Calculated properties

Calculations on WMo3C4 [P-6m2, no. 187] with HSE12 yield a computed E_gap of 0.0 eV. Calculations on ScTa5 [P-62m, no. 189] with LAK yield a computed E_gap of 0.0 eV. Calculations on Ba4Se3Te [Pmmm, no. 47] with r2SCAN50 yield a computed E_gap of 4.8 eV. With SCAN, we obtain for GaAlN2 [P4/nmm] a computed E_gap of 2.6 eV. With HSE06, we obtain for Na2Mg2SbAs [P4/nmm, no. 129] (superlattice with 2/2 periodicity) a computed E_gap of 1.5 eV. With HISS, we obtain for V6AlZn [Amm2, no. 38] (in the V6AlSn lattice) a computed E_gap of 0.0 eV. Calculations on InGaAlSbP4 [Pm, no. 6] with HSE06 yield a computed E_gap of 0.0 eV. Calculations on WSSe [R3m, no. 160] with r2SCAN+D3(BJ) yield a computed E_gap of 1.1 eV. In experiments on WSSe (R3m), the optical gap is 1.77 eV (film, 1 layer, 295 K, micro-photoluminescence peak). With LDA, we obtain for Mg2Cd2HgTe5 [R3m, no. 160] a computed E_gap of 0.5 eV. Calculations on AlPO4 [P2_1, no. 4] (+2.4% equibiaxial strain in (001)) with HSE06 yield a computed E_gap of 7.2 eV. In the lab, unstrained AlPO4 (phase not stated) shows an optical gap of 8.1 eV. Calculations on C54 RuAl2 with HSE06 yield a computed E_gap of 0.6 eV. Experiment gives it a band gap of 0.3 eV (polycrystal, 95% dense, Arrhenius fit of resistivity above 500 K). With mBEEF, we obtain for Ga3AlPAs3 [P3m1, no. 156] (-2% equibiaxial strain in (0001)) a computed E_gap of 1.4 eV. With HSE06+D3(BJ), we obtain for Ti2Nb2SeS [Imma] (+2.25% shear strain between [010] and [001]) a computed E_gap of 0.0 eV. With HSE12s, we obtain for Pb5SSe2Te2 [R3m, no. 160] a computed E_gap of 0.8 eV. Calculations on Al3BP2As2 [Pmm2, no. 25] with r2SCANh yield a computed E_gap of 1.5 eV. With sX-LDA, we obtain for SnHfSiGeO7 [P1] (-3.6% uniaxial strain along [001], other dimensions held) a computed E_gap of 3.8 eV. With PBEsol, we obtain for ZnCN2 [R-3m, no. 166] (-2.4% equibiaxial strain in (11-20)) a computed E_gap of 1.9 eV. When unstrained ZnCN2 (I-42d) is measured, the band gap is 4.32 eV (indirect gap). Calculations on NiRu2 [P-3m1, no. 164] with HSE06 yield a computed E_gap of 0.0 eV. Calculations on AgIn2AsTe2 [I-4m2, no. 119] with HSE12s yield a computed E_gap of 0.6 eV. With HSE06, we obtain for Pd2Au7 [P-31m, no. 162] a computed E_gap of 0.0 eV. Calculations on RbKNaF3 [Imm2, no. 44] with LDA yield a computed E_gap of 5.1 eV. Calculations on Al2PSb [Pmc21] (+1% biaxial strain in the (001) plane) with HLE17 yield a computed E_gap of 1.5 eV. Calculations on NaK2P [Fm-3m, no. 225] with LDA yield a computed E_gap of 0.5 eV. Calculations on Sn4SSeTe2 [R3m] with PBEsol yield a computed E_gap of 0.0 eV. Calculations on TiSHBr [R3m, no. 160] with DD-r2SCANH yield a computed E_gap of 2.0 eV. With HSE06, we obtain for Ca3SbIBr2 [P4/mmm, no. 123] a computed E_gap of 2.2 eV. With GW (G₀W₀@r2SCAN), we obtain for MgAl2Se4 [Fd-3m, no. 227] a computed E_gap of 3.0 eV. With MS-PBEl, we obtain for Ga4N3As [P3m1, no. 156] (+1.5% equibiaxial strain in (10-10)) a computed E_gap of 0.0 eV. Calculations on BaPb4SnS6 [C2/m, no. 12] with HSE06 yield a computed E_gap of 1.3 eV. With OFR2, we obtain for B5PAsSb3 [Imm2, no. 44] (P = 1 GPa) (remark: doubtful: the gap is so narrow that the bands may be crossed or inverted) a computed E_gap of 0.1 eV. Calculations on HfSnSe [P4/nmm, no. 129] with WC yield a computed E_gap of 0.0 eV. Calculations on Na2Ga2SeTe3 [C2, no. 5] with HSE06 yield a computed E_gap of 2.4 eV.